Simulation summary

Formula  Symmetry  Case  experimental value  Theory  Remark  Result
orthorhombic NbPd6Au2  Immm, no. 71  -  -  DFT (r2SCAN)  -  density of states within about 0.4 eV of the Fermi level 0.452 states/eV per atom; energy of mixing from NbPd8 and NbAu8 in the I4/mmm structure -84.04 meV/atom
orthorhombic Ca2CuO3  Immm, no. 71  (100) slab, 4.8 Å film  bulk Ca2CuO3 (Immm): band gap 1.7 eV (electron spectroscopy)  hybrid DFT (HSE06)  -  theoretical band gap 0.00 eV
cubic Sc6Ga2N  Fm-3m, no. 225  -  -  DFT (PBEsol)  -  density of states within about 0.4 eV of the Fermi level 0.833 states/eV per atom
tetragonal Mg2LaInSi  I4mm, no. 107  -  -  AM05  doubtful: it includes the strain energy of another functional's geometry  formation energy -0.38 eV per atom
cubic Ti3Ga2N  P4132, no. 213  (001) slab, 10.2 Å film  -  DFT (r2SCAN)  -  surface energy 2.17 J/m²
orthorhombic Hf3AlN  Cmcm, no. 63  Ca_Hf (14-fold site), 8.33% Ca  -  mBEEF  -  density of states within about 0.4 eV of the Fermi level 0.493 states/eV per atom
orthorhombic Y2S2Se  Immm, no. 71  -  -  DFT (PBEsol)  -  volume 26.7 Å³ per atom
cubic MnGa12  Im-3, no. 204  -  -  PBEsol+DMFT  -  largest lasting moment of a d shell in the paramagnet 0.846 μB; largest instantaneous moment of a d shell 2.236 μB; mass enhancement of the quasiparticles 1.394